Simulation summary

Tl₂Zn (#140) by DFT-LDA -> density of states within about 0.2 eV of the Fermi level 0.415 states/eV per atom
cubic boron monoarsenide (#216), -1% biaxial strain in the (110) plane by PET-OMat-S (machine-learned potential) (remark: without LO-TO splitting) -> top optical phonon 703 cm-1; vs experiment: unstrained BAs (zinc blende, F-43m): highest zone-centre phonon 698 cm⁻¹ (single crystal, 294 K, Raman spectroscopy)